Calculated properties

monoclinic C₁₂H₁₁N₂O₈V [P2₁/m, no. 11] | r²SCAN+rVV10 | electrons per atom (filled shells, N 2p) 3.5 | band centre from the valence band top (filled shells, N 2p) -5.64 eV | electrons per atom (filled shells, H 1s) 0.6 | band centre from the valence band top (filled shells, H 1s) -6.25 eV | electrons per atom (filled shells, V 3d) 3.0 | band centre from the valence band top (filled shells, V 3d) -3.22 eV
orthorhombic ordered CsI₀.₂₅Br₀.₇₅ [Cmmm, no. 65] | r²SCAN+rVV10 shifted to the HSE06 gap | onset of direct absorption at 1 per μm 5.23 eV | calculated onset above band gap 0.12 eV | onset of direct absorption at 10 per μm 5.78 eV | direct absorption at 589 nm 0.00 per μm | efficiency of an ideal solar cell 0.5 μm thick by direct absorption 0.0 %
tetragonal MnPrGe [P4/nmm, no. 129] | r²SCAN | states at the Fermi level 0.061 per eV per atom
monoclinic CrYF₇ [P2₁/c, no. 14] | r²SCAN+U | electrons per atom (filled shells, Y 4d) 0.9 | band centre from the valence band top (filled shells, Y 4d) -3.54 eV | electrons per atom (filled shells, Cr 3d) 3.6 | band centre from the valence band top (filled shells, Cr 3d) -3.34 eV | electrons per atom (filled shells, F 2p) 5.5 | band centre from the valence band top (filled shells, F 2p) -2.90 eV
tetragonal Ni₄La₂GeP₃ [P4̄m2, no. 115] | r²SCAN | reflectance (450 nm) 43 % | reflectance (550 nm) 44 % | reflectance (633 nm) 47 % | reflectance (650 nm) 46 %
orthorhombic InAgNi [Cmcm, no. 63] | r²SCAN (remark: metallic, and in good metals electrons carry most of the heat) | bulk over shear modulus 3.26 | longitudinal sound speed 4.06 km/s | transverse sound speed 1.89 km/s | mean sound speed 2.13 km/s | Debye temperature 252 K | minimum lattice thermal conductivity 0.69 W/(m K)
monoclinic NbLi₅O₅ [C2/c, no. 15] | r²SCAN | mean Bader charge (Li) 0.89 e | mean Bader charge (Nb) 2.72 e | mean Bader charge (O) -1.44 e
orthorhombic ZnMgCa [Cmcm, no. 63] | r²SCAN | volume 25 Å³ per atom
orthorhombic RuAlSr₄O₈ [Cmmm, no. 65] | r²SCAN shifted to the HSE06 gap | refractive index at 589 nm (along a) 2.38 | refractive index at 589 nm (along b) 2.19 | refractive index at 589 nm (along c) 2.37
triclinic Ta₂Tl₄S₁₁ [P1̄, no. 2] | r²SCAN+rVV10 | bulk over shear modulus 3.11 | longitudinal sound speed 2.36 km/s | transverse sound speed 1.12 km/s | mean sound speed 1.26 km/s | Debye temperature 128 K | minimum lattice thermal conductivity 0.30 W/(m K)
Ag2NiVS4 [P-42m] | r²SCAN | electron mass (in the ab plane) 20 m_e | electron mass (along c) 2.8 m_e
tetragonal Mn₄Cr₅ [I4/mmm, no. 139] | r²SCAN | nearest neighbours (Cr–Mn) 2.61 Å | nearest neighbours (Cr–Cr) 2.63 Å
orthorhombic Ni₅MgLa₁₂ [Immm, no. 71] | r²SCAN | mean Bader charge (La) 0.71 e | mean Bader charge (Mg) -1.01 e | mean Bader charge (Ni) -1.49 e
BiSb3Te6 [R3m] | HSE | calculated band gap 0.5 eV [lab value: BiSb3Te6 (alloy, R-3m): band gap 0.17 eV (FTIR absorption edge)]
La4IrSn2 [C2/m] | r²SCAN | formation energy -0.8 eV per atom
orthorhombic Co₄Hf₂ScSi₄ [Immm, no. 71] | r²SCAN | electrons per atom (filled shells, Sc 3d) 2.0 | band centre from the Fermi level (filled shells, Sc 3d) -2.25 eV | electrons per atom (filled shells, Hf 5d) 3.2 | band centre from the Fermi level (filled shells, Hf 5d) -3.06 eV | electrons per atom (filled shells, Co 3d) 8.0 | band centre from the Fermi level (filled shells, Co 3d) -1.95 eV
SrBAsO5 [P3121] | r²SCAN | mean electron effective mass 0.54 electron masses
triclinic H₉Si₃N [P1̄, no. 2] | r²SCAN+rVV10 | hole mass (at 14° from [1−10]) 1.5 m_e | hole mass (at 15° from c) 2.4 m_e | hole mass (at 18° from the normal to the bc plane) 6.0 m_e
triclinic RuSrF₆ [P1̄, no. 2] | r²SCAN | electrons per atom (filled shells, Ru 4d) 5.6 | band centre from the valence band top (filled shells, Ru 4d) -4.04 eV | electrons per atom (filled shells, F 2p) 5.6 | band centre from the valence band top (filled shells, F 2p) -4.80 eV
Zn4OS3 [P-43m] | r²SCAN | electron density of states mass 0.20 m_e | effective density of conduction states at 300 K 2.3e+18 per cm³ | distance to the next conduction band 2.11 eV | hole mass 0.95 m_e | hole density of states mass 2.7 m_e | effective density of valence states at 300 K 1.1e+20 per cm³
monoclinic PaRbOS₂ [P2₁/m, no. 11] | r²SCAN+rVV10 | mean Bader basin volume (Rb) 27.9 Å³ | mean Bader basin volume (Pa) 18.8 Å³ | mean Bader basin volume (O) 19.4 Å³ | mean Bader basin volume (S) 34.1 Å³
tetragonal Al₅Rh₄Ru [P4/mmm, no. 123] | r²SCAN (remark: metallic, and in good metals electrons carry most of the heat) | electronic thermal conductivity by Wiedemann Franz at 300 K 140 W/(m K) | bulk over shear modulus 1.75 | longitudinal sound speed 6.84 km/s | transverse sound speed 3.89 km/s | mean sound speed 4.33 km/s | Debye temperature 545 K | minimum lattice thermal conductivity 1.5 W/(m K)
K4Pu3HfS8 [R-3m] | r²SCAN+rVV10 | plasma frequency 0.56 eV | rms Fermi velocity 0.74 ×10⁵ m/s | resistivity times mean free path 150 ×10⁻¹⁶ Ω m² | lowest plasma frequency 0.37 eV | highest plasma frequency 0.63 eV | resistivity times mean free path along best axis 116 ×10⁻¹⁶ Ω m²
cubic Mg₃CuO₄ [Pm3̄m, no. 221] | r²SCAN | field gradient Vzz (Cu) 1.44 ×10²¹ V/m² | field gradient's asymmetry (Cu) 0.00 | quadrupole coupling size (Cu) 7.67 MHz | highest NQR line (Cu) 3.84 MHz | field gradient Vzz (Mg) -0.13 ×10²¹ V/m² | field gradient's asymmetry (Mg) 0.24